Calculated properties

hexagonal V₂GeC [P6₃/mmc] was studied in HSE06, where its density of electronic states g(E) within roughly 0.2 eV on either side of the Fermi level equals 0.357 states/eV per atom.

rhombohedral Ca₂Co₃Au [R3̄m] (ε_biax = +2% in the (101̄0) plane) was studied in HSE06, where its calculated band gap equals 0.00 eV.

monoclinic V₃IrPt₂ [C2/m] was studied in HSE06, where its volume equals 13.7 Å³/atom.

tetragonal ordered HfIn₀.₅Ga₀.₅ [P4/mmm] was studied in WC, where its elastic stiffness c33 equals 186.0 GPa, its elastic stiffness c44 equals 78.66 GPa, its Hill-averaged Poisson ratio equals 0.295, its v_L (polycrystal) equals 4.074 km/s, its polycrystalline shear wave velocity equals 2.198 km/s and its Debye temperature from elastic constants equals 271.8 K.

2H-tin disulfide (ε_biax = +0.8% in the (101̄0) plane) was studied in rVV10, where its strain energy equals 0.729 meV/atom and its mean in-plane stress σ_∥ (positive = tensile) equals 0.608 GPa.

Within PET-OMat-S (machine-learned potential), rhombohedral ordered Cd₀.₇₅Hg₀.₂₅S [R3m] is found to have a min. optical phonon freq. at Γ (imag. as negative) of 26.44 1/cm.

Within PBEsol, monoclinic ordered Ba₀.₅Sr₁.₅MgSb₀.₅As₁.₅ [Cm] is found to have a compression modulus of 39 GPa.

Within MS1, K2ThSb2 [P-3m1] is found to have a volume of 38.6 Å³/atom.

Within r2SCAN, hexagonal Lu₂TeSeH₂ [P6̄m2] is found to have a calculated E_g (direct) of 1.925 eV.

YCuP2 [I-4m2] was studied in HSE06, where its volume equals 17.7 Å³/atom. As measured, YCuP2 (Cmme) has a volume of 17.13 Å³/atom (diffraction).

Within r2SCAN, hexagonal K₃BO₃ [P6₃/m] (in the unit cell of Tl₃BO₃) is found to have an average electronic part of the relative permittivity of 2.139 and a direction-averaged n(0) of 1.462.

Within PBEsol, orthorhombic TiNiSi [Pnma] (in the unit cell of TiPtSi) is found to have a density of electronic states g(E) within roughly 0.4 eV on either side of the Fermi level of 0.662 states/eV per atom.

Within PBEsol, trigonal TiTaMoRu₃ [P3m1] (remark: doubtful: the cell is unstable against strain in DFT) is found to have an elastic stiffness c11 of 355.6 GPa, an elastic stiffness c12 of 247.5 GPa, an elastic stiffness c13 of 195.2 GPa, an elastic stiffness c33 of 377.2 GPa and an elastic stiffness c44 of -37.60 GPa.

Within rVV10, monoclinic silicon disulfide (SiS₂) [P2₁/c] is found to have a min. optical phonon freq. at Γ (imag. as negative) of 80.09 1/cm.

Within r2SCAN, rhombohedral ordered Mg₀.₅Hg₀.₅S₀.₇₅Se₀.₂₅ [R3m] (remark: without LO-TO splitting) is found to have an ω_max(Γ) of 362 1/cm.

SrYPb4 [I-4m2] was studied in HISS, where its calculated band gap equals 0.00 eV.